First-principles data

Crystal, Symmetry, System, Theory, Remark, Result, measured
orthorhombic silver aluminate, -, -3.6% (001) biaxial strain, r2SCAN meta-GGA, -, low-frequency dielectric constant 8.5, -
monoclinic ordered MgGe2S1.5Se1.5, Cm, -, r2SCAN meta-GGA, -, E_form -0.59 eV atom⁻¹, -
TiIrRhSn, I-4m2, -, HISS, -, mean atomic volume 15.3 Å^3/atom, -
Ir2AgZn4, Cmmm, -, r2SCAN meta-GGA, -, mass density 11.71 g/cm3; mean nearest-neighbour distance 2.562 Å; a 5.869 Å; lattice constant b 8.582 Å; c-axis lattice parameter 4.245 Å; ⟨d⟩ from the Ag site to its 12 NNs 2.742 Å, -
monoclinic Bi2Te5, C2/m, -, r2SCAN+D3(BJ), -, E_form -0.04 eV atom⁻¹, -
AgCuF6, R-3, +1.2% biaxial strain in the (11-20) plane, HSE06 hybrid DFT, doubtful: two programs disagree under PBEsol, calculated bandgap 2.43 eV, -
cubic InBa3O, Pm-3m, -, r2SCAN meta-GGA, -, E_form -1.42 eV atom⁻¹, -
TiMo2SiC4, P3m1, -, SevenNet-0 (machine-learned potential), doubtful: it relaxed to a cell whose proportions differ from the given one's by over 8%, bulk modulus 216 GPa, -
hexagonal RhPt3, P63/mmc, -, HSE06 hybrid DFT, -, density of states within about 0.2 eV of the Fermi energy 1.098 states/eV per atom, -
hexagonal RuNbSi, P-6m2, -, PET-OMat-S (machine-learned potential), -, mean atomic volume 15.0 Å^3/atom, -
monoclinic SbTe5, P2/m, -, r2SCAN meta-GGA, -, mean atomic volume 33.4 Å^3/atom, -
trigonal Pd3TeS3Se2, P3m1, keeping the Pt3TeS3Se2 lattice, HSE06+D3(BJ), -, density of states within about 0.2 eV of the Fermi energy 0.262 states/eV per atom, -
tetragonal ordered Hf0.5Zr1.5Pd, P4mm, pressure: 8 GPa, HSE06 hybrid DFT, -, calculated bandgap 0.00 eV, -
tetragonal AlRh2Ta, P4/mmm, -, GGA-PBEsol, -, density of states within about 0.2 eV of the Fermi energy 0.504 states/eV per atom; mean Fermi velocity ⟨v_F⟩ 5.901 10⁵ m/s, -
orthorhombic AuLaS2, Pmma, -, N12, doubtful: the gap is so narrow that the bands may be inverted, hole effective mass m_h* harmonically averaged over directions 0.558 m₀, -
monoclinic ordered SrBr0.75Cl1.25, Pm, shear strain of +1.8% between the [100] and [010] directions, r2SCAN meta-GGA, -, mean nearest-neighbour distance 2.966 Å; distance from bromine to the closest atom in its first coordination shell 3.030 Å; maximum first-shell bond length around bromine 3.148 Å, -
tetragonal Ga2CuLiSe4, I-4, "ε_[110] = -0.75%, uniaxial", r2SCAN meta-GGA, -, lowest zone-centre optic mode frequency (negative when imaginary) 68.39 1/cm; mean high-frequency relative permittivity 7.118; directionally averaged long-wavelength refractive index 2.668, -
orthorhombic Cd3STe2, Cmc21, keeping the Hg3STe2 lattice, r2SCAN meta-GGA, -, mean nearest-neighbour distance 2.662 Å; ⟨d⟩ from the Cd site to its 4 NNs 2.757 Å, -
L12 PtFe3, Pm-3m, -1.5% (111) biaxial strain, r2SCAN+SOC, -, density of states within about 0.2 eV of the Fermi energy 0.863 states/eV per atom; maximum spin magnetic moment on a single atom 3.036 μ_B; highest atom-resolved orbital moment m_L in absolute value 0.089 μ_B, unstrained PtFe3 (Pm-3m): ordered moment = 2.7 μB (for Fe)
monoclinic Mo2Zr2CN, P2/m, -, SevenNet-0 (machine-learned potential), -, Voigt–Reuss–Hill shear modulus 72.18 GPa; Hill-averaged Young's modulus 194.2 GPa; Poisson's ratio (Voigt–Reuss–Hill average) 0.345; polycrystalline longitudinal sound velocity 6.303 km/s; transverse acoustic velocity v_T in polycrystalline form 3.064 km/s; Θ_D (elastic) 421.2 K, -
tetragonal Ta3S2, I4/mmm, -, rVV10, -, mean atomic volume 18.1 Å^3/atom, Ta3S2 (Aem2): volume = 18.05 Å³/atom (diffraction)
tetragonal RhTi2, I4/mmm, -1.2% (001) biaxial strain, r2SCAN meta-GGA, "doubtful: the average over energy may be far from the value at the Fermi level itself, and can even change the other way", density of states within about 0.2 eV of the Fermi energy 0.417 states/eV per atom, -
orthorhombic PtSrH4, Immm, -, r2SCAN+D3(BJ), -, low-frequency dielectric constant 11.0, -
trigonal SnTiHfO6, P312, pressure: 3 GPa, r2SCAN meta-GGA, -, volume change -1.376 %, -
tetragonal Al6As5Sb, P-4m2, -, B3PW91, -, calculated minimum direct band gap 2.208 eV, -
rock-salt cadmium sulfide, -, +1% (111) biaxial strain, SCAN0, -, calculated minimum direct band gap 3.575 eV, unstrained CdS (P63mc): band gap = 2.5 eV (298 K)
hexagonal Ga2Cu2ZrLu, P-6m2, -, BEEF-vdW, -, mean atomic volume 17.8 Å^3/atom, -
InGeGaTe3, Fmm2, -, HSE06 hybrid DFT, -, mean atomic volume 28.0 Å^3/atom, -
TiTaW4, Cmmm, -, EAM (force field), without LO-TO splitting, maximum zone-center phonon frequency (no LO-TO splitting) 273 1/cm, -
tetragonal TiBaN2, I-42d, pressure: 20 GPa, PBEsol+DMFT, -, highest long-lived on-site d-electron moment in the paramagnetic (PM) phase 0.039 μ_B; largest instantaneous d-shell moment m_inst 1.388 μ_B, -
MoPt2-type Pt2V, -, -, r2SCAN meta-GGA, -, density of states within about 0.2 eV of the Fermi energy 0.652 states/eV per atom; mean Fermi velocity ⟨v_F⟩ 4.886 10⁵ m/s, -
tetragonal VTaLa2O8, I-4m2, -, r2SCAN meta-GGA, -, mass density 5.554 g/cm3; mean nearest-neighbour distance 1.898 Å; a 7.529 Å; c-axis lattice parameter 6.727 Å; avg. distance from V to its 4 NNs 1.721 Å; avg. distance from Ta to its 4 NNs 1.851 Å, -